compound  space group  system  lab value  method  mean atomic volume [A^3/atom]
orthorhombic La₂(CN₂)NCl  Cmmm, no. 65  -  volume = 18.23 Å³/atom (293 K, diffraction)  r2SCAN+rVV10  18.0
hexagonal ScHf₂B₆  P6₃/mmc, no. 194  -  -  DFT (r2SCAN)  9.9
orthorhombic TlGeBr₃  Pnma, no. 62  -  -  r2SCAN+rVV10  29.7
orthorhombic BaFe₂O₄  Ama2, no. 40  -  BaFe2O4 (Cmc21): volume = 15.47 Å³/atom (diffraction)  r2SCAN+U  16.3
tetragonal Cs₂ZnCo₂Se₄  P4₂/nnm, no. 134  -  -  r2SCAN+rVV10  26.9
LaPtZn2  Cmcm  -  -  DFT (r2SCAN)  20.0
Hf6Ni14Si9  Fm-3m  -  -  DFT (r2SCAN)  12.8
cubic LiFeCoGe  F4̄3m, no. 216  spin polarisation off  -  DFT (r2SCAN)  10.8
Ba2La2MnW2O12  R-3m  -  -  r2SCAN+U  13.6
hexagonal Ca₂FePt₃  P6₃/mmc, no. 194  -  -  DFT (r2SCAN)  18.3
monoclinic Mn₃Cl₈  C2/m, no. 12  -  -  r2SCAN+U  22.9
tetragonal Lu₂Ni₃P₄  P4̄m2, no. 115  -  -  DFT (r2SCAN)  14.5
hexagonal LiZnGe  P6̄m2, no. 187  -  volume = 16.49 Å³/atom (diffraction)  DFT (r2SCAN)  16.1
AgSn2SbSe4  R-3m  -  -  HSEsol  24.8
monoclinic GeSi₂O₆  C2, no. 5  -  -  DFT-PBE  13.7
hexagonal GdTaN₂  P6₃/mmc, no. 194  -  -  DFT (r2SCAN)  12.3
cubic VMn₃  Fm3̄m, no. 225  -  -  DFT (r2SCAN)  14.2
rhombohedral TiVH₄  R3̄m, no. 166  -  -  DFT (r2SCAN)  6.8
orthorhombic CsLaZnTe₃  Cmcm, no. 63  -  volume = 37.97 Å³/atom (153 K, diffraction)  DFT-PBEsol  37.6
orthorhombic Re₂Pt  Pnma, no. 62  -  -  DFT (r2SCAN)  14.7
Cu3I2Cl  C2/m  -  -  HSE06+D3  23.7
Mn7VO12  C2/c  -  -  r2SCAN+U  10.6
monoclinic MnAl₂SiO₆  C2, no. 5  -  -  r2SCAN+U  10.1
trigonal Li₂RaZnAs₂  P3m1, no. 156  -  -  DFT (r2SCAN)  22.0